Calculated properties

Within GGA-PBEsol, K3B2Nb3O12 (space group P31m) (+1.6% biaxial strain in the (0001) plane) is found to have an average electron effective mass of 0.54 m₀.
PbZrO3 (space group Amm2) was studied in MACE-MPA-0+D3(BJ) (machine-learned potential), where its average volume per atom equals 15.0 Å3/atom. Measurements on it find a volume of 14.36 Å³/atom (diffraction).
HgGe2Br6 (space group P-3m1, no. 164) was studied in rVV10, where its GH equals 8.52 GPa, its VRH Young's modulus equals 22.58 GPa, its C11 equals 42.03 GPa, its C12 equals 17.93 GPa and its C13 equals 13.17 GPa.
Within rVV10, In6AlP5As2 (space group R3m) (+3% biaxial strain in the (0001) plane) is found to have a ΔE vs. the undeformed cell of 17.06 meV atom⁻¹ and an average in-plane stress (tensile positive) of 3.247 GPa.